{"compound": "intermetallic AuAg2NiIn", "space_group": "R3m", "method": "SevenNet-l3i5 (machine-learned potential)", "frequency of the lowest Γ-point optical mode (negative values denote imaginary frequencies) [cm^-1]": 38.84}
{"compound": "indium gallium aluminum nitride (InGaAl4N6)", "space_group": "P3m1", "system": "(11-20) biaxial strain, ε = +1.6%", "method": "DFT-PBEsol", "lattice parameter a [angstrom]": 3.216, "lattice constant c [angstrom]": 15.81, "D_calc [g/cc]": 4.472, "average nearest-neighbour interatomic distance [angstrom]": 1.930, "shortest Al–neighbor distance in the first coordination shell [angstrom]": 1.892, "maximum distance from Al to its first-shell neighbors [angstrom]": 1.949}
{"compound": "ordered PdGe0.5Si0.5", "space_group": "Pmn21", "method": "DFT-r2SCAN", "remark": "doubtful", "DOS near EF (about ±0.2 eV) [states/eV per atom]": 0.237}
{"compound": "FeBN2", "space_group": "P-6m2", "method": "WC", "density of states at the Fermi level [states/eV per atom]": 0.425, "mean magnitude of the group velocity on the Fermi surface [10⁵ m/s]": 3.179}
{"compound": "Hg3S2Te", "space_group": "P3m1", "method": "DFT-HSE06", "theoretical Eg [eV]": 0.0}
{"compound": "Ge2COS", "space_group": "Cc", "system": "(001) biaxial strain, ε = -0.75%", "method": "PBE0@PBE", "theoretical minimum vertical band gap [eV]": 3.345}
{"compound": "cadmium zinc selenide (CdZn5Se6)", "space_group": "P3m1", "lab value": "CdZn5Se6 (alloy, F-43m): band gap 2.43 eV (295 K, free-exciton photoluminescence)", "method": "GLLB-SC", "theoretical Eg [eV]": 1.9}
{"compound": "platinum sulfide (PtS2)", "space_group": "P-3m1", "lab value": "PtS2 (P-3m1): highest zone-centre phonon 343 cm⁻¹ (film, Raman)", "method": "GFN1-xTB (tight binding)", "remark": "without LO-TO splitting", "highest phonon wavenumber at q = 0 (without LO–TO splitting) [cm^-1]": 262}
{"compound": "BaSr2Nb3O9", "space_group": "P4/mmm", "system": "+0.8% biaxial strain in the (110) plane", "method": "PET-OMat-S (machine-learned potential)", "strain energy [meV atom⁻¹]": 1.413, "mean in-plane normal stress in the tension-positive convention [GPa]": 2.055}
{"compound": "lanthanum nickel silicide (LaNi6Si4)", "space_group": "P-6m2", "method": "DFT-PBE", "total magnetic moment per atom [μB per atom]": 0.0}
{"compound": "Ga3Al3N4Sb2", "space_group": "P3m1", "system": "at p = 8 GPa", "method": "rev-vdW-DF2", "V/N [Å3/atom]": 14}
{"compound": "WGeSi", "space_group": "C2/m", "system": "(010) biaxial strain, ε = +2.4%", "method": "DFT-r2SCAN", "lattice parameter a [angstrom]": 12.96, "cell length b [angstrom]": 3.232, "lattice constant c [angstrom]": 8.839, "D_calc [g/cc]": 10.67, "average nearest-neighbour interatomic distance [angstrom]": 2.640, "shortest Ge–neighbor distance in the first coordination shell [angstrom]": 2.661}
{"compound": "Pb4C3Ge", "space_group": "P3m1", "method": "r2SCAN+rVV10+SOC", "theoretical Eg [eV]": 0.0}
{"compound": "lithium ruthenium nitride (LiRuN)", "space_group": "P63mc", "method": "TPSS", "bulk modulus [GPa]": 102}
{"compound": "SnSi2CGe2", "space_group": "Cm", "method": "rSCAN", "DOS near EF (about ±0.2 eV) [states/eV per atom]": 0.119}
{"compound": "Mn2PSbS6", "system": "2D sheet", "method": "MACE-MPA-0 (machine-learned potential)", "formation energy from the elements [eV/atom]": -0.4}
{"compound": "monoclinic In2Ge2O7", "system": "at p = 10 GPa", "lab value": "In2Ge2O7 (C2/m) at ambient pressure: volume 12.73 Å³/atom (300 K, diffraction)", "method": "SevenNet-l3i5 (machine-learned potential)", "V/N [Å3/atom]": 13}
{"compound": "Ni3PdGeSi3", "space_group": "Pm", "method": "DFT-PBE", "V/N [Å3/atom]": 13}
{"compound": "copper indium scandium oxide (Cu2InScO4)", "space_group": "P-31m", "system": "+3% uniaxial strain parallel to [0001]", "method": "GLLB-SC", "effective mass of electrons [m_e]": 0.57}
{"compound": "fluorite-type SiO2", "space_group": "Fm-3m", "method": "MACE-MPA-0 (machine-learned potential)", "structural energy difference relative to the I4/mmm form [meV atom⁻¹]": 1150}
{"compound": "SnSi4C5", "space_group": "I-4m2", "system": "at 10 GPa", "method": "HSEsol", "theoretical Eg [eV]": 1.9}
{"compound": "AgSbTe2", "space_group": "P42/mmc", "lab value": "AgSbTe2 (Fm-3m): formation enthalpy -44.5 kJ/mol (298 K, EMF)", "method": "DFT-PBE", "formation energy from the elements [eV/atom]": 0.0}
{"compound": "intermetallic Ru6Ir", "space_group": "P-3m1", "system": "(10-10) biaxial strain, ε = +1.6%", "method": "DFT-r2SCAN", "lattice constant c [angstrom]": 30.52, "D_calc [g/cc]": 13.58, "average nearest-neighbour interatomic distance [angstrom]": 2.664, "shortest Ru–neighbor distance in the first coordination shell [angstrom]": 2.632, "maximum distance from Ru to its first-shell neighbors [angstrom]": 2.754, "(10-10) out-of-plane strain [%]": -1.033}
{"compound": "ordered Ta0.5Nb0.5Ru3", "space_group": "P4/mmm", "system": "+1.5% uniaxial strain parallel to [100]", "method": "DFT (LDA)", "DOS near EF (about ±0.2 eV) [states/eV per atom]": 1.172}